Calculated properties

Calculations on Zr₂PdAl₃ (R3̄m, No. 166) with r2SCAN meta-GGA yield a lowest zone-center optical phonon frequency (negative if imaginary) of 121.1 1/cm.
Calculations on Ga6P4AsSb (P3m1) (on the lattice of In6P4AsSb) with TASK yield a computed Eg of 0.00 eV.
Calculations on MgSc3Ir2 (P4/mmm) with PET-MAD-S 1.6 (machine-learned potential) yield an enthalpy of formation of -0.79 eV/atom.
Calculations on Nb₂WVC₄ (Cm, No. 8) with r2SCAN meta-GGA yield a near-Fermi-level density of states (DOS, window half-width ≈ 0.2 eV) of 0.596 states/eV per atom.
Calculations on BaPbTe2 (R-3m) (on the lattice of SrPbTe2) with r2SCAN meta-GGA yield a mean nearest-neighbour distance of 3.281 angstrom and a mean Ba-site bond distance (CN = 6) of 3.398 angstrom.
With GGA-PBEsol, we obtain for Ta3NbAs4 (C2) an atomic volume of 17.0 Å^3/atom.
Calculations on Rb₂As₂Cl₃F₅ (P1, No. 1) with r2SCAN meta-GGA yield an enthalpy of formation of -2.10 eV/atom.
Calculations on roquesite (CuInS₂) (-3% biaxial strain in the (001) plane) with r2SCAN meta-GGA yield a lowest zone-center optical phonon frequency (negative if imaginary) of 70.97 1/cm, an orientation-averaged phonon thermal conductivity at 300 K of 9.520 W/m-K, a phonon thermal conductivity κph in the plane normal to c at 300 K of 8.958 W/m-K, a κL along the c axis at 300 K of 10.64 W/m-K and an average κL at 300 K (isotopically pure) of 9.562 W/m-K. Experiment gives unstrained CuInS2 (chalcopyrite, I-42d) a thermal conductivity of 0.037 W/(cm K).
With HSE06 hybrid DFT, we obtain for rock-salt GaN (Fm-3m) (+4.5% biaxial strain in the (110) plane) (remark: without LO-TO splitting) a highest phonon wavenumber at q = 0 (without LO–TO splitting) of 213 1/cm. Measurements on unstrained GaN (F-43m) find a highest zone-centre phonon of 552 cm⁻¹.
With HSE06 hybrid DFT, we obtain for Be5Cu (F-43m) a near-Fermi-level density of states (DOS, window half-width ≈ 0.2 eV) of 0.125 states/eV per atom, an arithmetic mean of the Voigt and Reuss shear moduli of 142.8 GPa, a polycrystalline Young's modulus (Hill) of 313.3 GPa, a C11 of 318.9 GPa, a C12 of 34.96 GPa and a C44 of 143.3 GPa.
Calculations on ZrMoS₄ (Pmmn, No. 59) with rVV10 (remark: without LO-TO splitting) yield a highest phonon wavenumber at q = 0 (without LO–TO splitting) of 369 1/cm.
Calculations on SrClBr (R3̄m, No. 166) (on the lattice of BaClBr) with HSE06 hybrid DFT yield a lowest zone-center optical phonon frequency (negative if imaginary) of 44.16 1/cm.
Calculations on Na₄CuI₅ (Immm, No. 71) with DD-RSH-CAM yield a computed Eg of 4.81 eV.
With HSE06 hybrid DFT, we obtain for Sc3InGaN5 (R3m) a computed smallest direct gap of 2.928 eV.
Calculations on W2RuAl (Cmmm) with HSE06 hybrid DFT (remark: doubtful) yield a Fermi-surface average of vF of 4.495 10⁵ m/s.
With GGA-PBEsol, we obtain for ScIn₃GaN₅ (R3m, No. 160) a computed Eg of 0.46 eV.
Calculations on CuBO₂ (C2/m, No. 12) with r2SCAN meta-GGA yield an enthalpy of formation of -1.67 eV/atom.
With HSE06 hybrid DFT, we obtain for Pb₂Cd₂SSe₃ (Pm, No. 6) a computed Eg of 0.97 eV.
With DFT-LDA, we obtain for HfPd₂Al (I4/mmm, No. 139) (remark: doubtful: it includes the strain energy of another functional's geometry) an enthalpy of formation of -0.86 eV/atom.
Calculations on BaIn₂TeSe₃ (C2, No. 5) (-3% biaxial strain in the (100) plane) with rev-vdW-DF2 yield a total energy per atom referenced to zero strain of 9.638 meV per atom and an average in-plane stress (tensile positive) of -1.616 GPa.
Calculations on CuInZrSe₃ (P2₁/m, No. 11) with GGA-PBEsol yield an arithmetic mean of the Voigt and Reuss shear moduli of 24.92 GPa, a polycrystalline Young's modulus (Hill) of 61.58 GPa, a Voigt-Reuss-Hill Poisson ratio ν_VRH of 0.236, a longitudinal sound speed in the polycrystalline material of 3.446 km/s, a shear sound speed (polycrystalline) of 2.027 km/s and a Debye temperature from elastic wave velocities of 234.8 K.
Calculations on Al2Ga3N5 (Imm2) with r2SCAN meta-GGA (remark: without LO-TO splitting) yield a highest phonon wavenumber at q = 0 (without LO–TO splitting) of 766 1/cm.
With SevenNet-0 (machine-learned potential), we obtain for MgBeZn₂Se₄ (P3m1, No. 156) an arithmetic mean of the Voigt and Reuss shear moduli of 23.41 GPa, a polycrystalline Young's modulus (Hill) of 62.01 GPa, a C11 of 88.96 GPa, a C12 of 46.08 GPa, a C13 of 37.02 GPa and a C33 of 112.5 GPa.
With HSE12+SOC, we obtain for MgPt4AgSb (P4/mmm) a near-Fermi-level density of states (DOS, window half-width ≈ 0.2 eV) of 0.166 states/eV per atom.
With MACE-MPA-0 (machine-learned potential), we obtain for Cu2AgSbTe4 (C2/m) an atomic volume of 26.0 Å^3/atom.
With r2SCAN meta-GGA, we obtain for Sn4Si3C (P3m1) a computed Eg of 0.00 eV.
With HSE06 hybrid DFT, we obtain for RaAuSeF (P4/nmm, No. 129) an atomic volume of 23.5 Å^3/atom.
With PET-MAD-S 1.6 (machine-learned potential), we obtain for BAl₂P₂Sb (P3m1, No. 156) a C44 of 43.63 GPa, a Voigt-Reuss-Hill Poisson ratio ν_VRH of 0.240, a HV (empirical estimate) of 7.931 GPa, a longitudinal sound speed in the polycrystalline material of 6.661 km/s, a shear sound speed (polycrystalline) of 3.894 km/s and a Debye temperature from elastic wave velocities of 474.8 K.
With r2SCAN meta-GGA, we obtain for Ge₃Si₆C (R3m, No. 160) (remark: without LO-TO splitting) a highest phonon wavenumber at q = 0 (without LO–TO splitting) of 732 1/cm.
Calculations on CsAuHgTe2 (Cmme) with DFT-LDA yield a computed smallest direct gap of 0.874 eV.
With DFT-LDA, we obtain for L12 HfPt3 (Pm-3m) an enthalpy of formation of -1.16 eV/atom. In experiments on HfPt3 (P63/mmc), the formation enthalpy is -513 kJ/mol (298 K).
With PET-OMAD-S (machine-learned potential), we obtain for BaMgAsBr (P4/nmm) (+1% biaxial strain in the (110) plane) a lowest zone-center optical phonon frequency (negative if imaginary) of 37.98 1/cm.